## Sr2Mg0.5Ca0.5WO6 [I4/m], random alloy
hybrid DFT (HSE06) results
remark: The cell didn't keep the structure that is given, since the atoms of one kind of site moved 0.32 Å together, so its values are those of a distorted form
calculated bandgap: 4.59 eV

## cerium nickel arsenide CeNiAs [No. 187]
DFT (r2SCAN) results
calculated bandgap: 0.00 eV

## Ta2V0.917Ni0.083O6 [P42/mnm], random alloy
hybrid DFT (HSE06) results
calculated bandgap: 1.55 eV

## Nb2AsS10 [No. 18]
r2SCAN+rVV10 results
calculated bandgap: 1.13 eV

## InV0.5P0.5O4 [No. 63], substitutionally disordered alloy
hybrid DFT (HSE06) results
calculated bandgap: 4.63 eV

## MgZn2-type HfAl2
DFT (r2SCAN) results
calculated bandgap: 0.00 eV

## Lu0.5Gd0.5TaO4 [No. 13], substitutionally disordered alloy
hybrid DFT (HSE06) results
calculated bandgap: 5.71 eV

## BaSi0.625Ge0.375O3 [No. 19], substitutionally disordered alloy
hybrid DFT (HSE06) results
calculated bandgap: 5.87 eV

## Pt0.743Po0.257S2 [No. 164], substitutionally disordered alloy
hybrid DFT (HSE06) results
calculated bandgap: 1.33 eV

## Hf0.952Mo0.048S2 [No. 164], substitutionally disordered alloy
hybrid DFT (HSE06) results
calculated bandgap: 1.07 eV

## Ca3SrIrO6 [R-3c], random alloy
hybrid DFT (HSE06) results
calculated bandgap: 1.34 eV

## Sr0.114Ba0.886O2 [I4/mmm], random alloy
hybrid DFT (HSE06) results
calculated bandgap: 3.93 eV

## ZnVAlO4 [No. 141], substitutionally disordered alloy
hybrid DFT (HSE06) results
calculated bandgap: 2.90 eV

## melilite-type strontium magnesium disilicate
DFT (r2SCAN) results
calculated bandgap: 5.26 eV
measured: optical gap 7.29 eV (powder, 10 K, host exciton peak in synchrotron VUV excitation spectrum)

## Ca4Ir0.5Pd0.5O6 [No. 167], substitutionally disordered alloy
hybrid DFT (HSE06) results
calculated bandgap: 1.47 eV

## (Fe0.75Ga0.25)2O3 [No. 167], substitutionally disordered alloy
hybrid DFT (HSE06) results
calculated bandgap: 3.43 eV

## Cu2Hg0.75Fe0.25SiS4 [No. 31], substitutionally disordered alloy
hybrid DFT (HSE06) results
calculated bandgap: 1.87 eV

## barium rhodium phosphide Ba6Rh2P [No. 12]
r2SCAN+rVV10 results
calculated bandgap: 0.00 eV

## CdSeTe (Te content 10%) [No. 186], substitutionally disordered alloy
hybrid DFT (HSE06) results
calculated bandgap: 1.53 eV

## SnSeTe (Te content 25%) [No. 62], substitutionally disordered alloy
hybrid DFT (HSE06) results
calculated bandgap: 1.00 eV

## bismuth tetratitanate (Bi2Ti4O11) [No. 15]
DFT (r2SCAN) results
calculated bandgap: 2.56 eV
measured: optical gap 3.24 eV (monoclinic, powder, UV-Vis diffuse reflectance)

## SrBi2S4 [R-3m]
r2SCAN+rVV10 results
calculated bandgap: 1.39 eV

## MnV5O12 [C2]
DFT (r2SCAN) results
calculated bandgap: 0.06 eV

## Cu(IO3)2·2H2O [No. 14]
r2SCAN+rVV10 results
calculated bandgap: 1.59 eV

## VGaO3 [No. 15], substitutionally disordered alloy
hybrid DFT (HSE06) results
calculated bandgap: 2.58 eV

## Y0.65In0.35TaO4 [No. 13], substitutionally disordered alloy
hybrid DFT (HSE06) results
calculated bandgap: 5.52 eV

## Ba2Mg0.25Zn0.75TeO6 [No. 225], substitutionally disordered alloy
hybrid DFT (HSE06) results
calculated bandgap: 2.89 eV

## IrSbSTe (Te content 25%) [No. 198], substitutionally disordered alloy
hybrid DFT (HSE06) results
calculated bandgap: 1.90 eV

## (In0.125Gd0.875)2O3 [No. 206], substitutionally disordered alloy
hybrid DFT (HSE06) results
calculated bandgap: 4.65 eV

## Zr0.486Ce0.514O2 [Fm-3m], random alloy
hybrid DFT (HSE06) results
calculated bandgap: 3.43 eV

## Ba0.762Pb0.238TiO3 [No. 99], substitutionally disordered alloy
hybrid DFT (HSE06) results
calculated bandgap: 3.51 eV

## Ca(V0.25Rh0.75)2O4 [No. 62], substitutionally disordered alloy
hybrid DFT (HSE06) results
calculated bandgap: 2.57 eV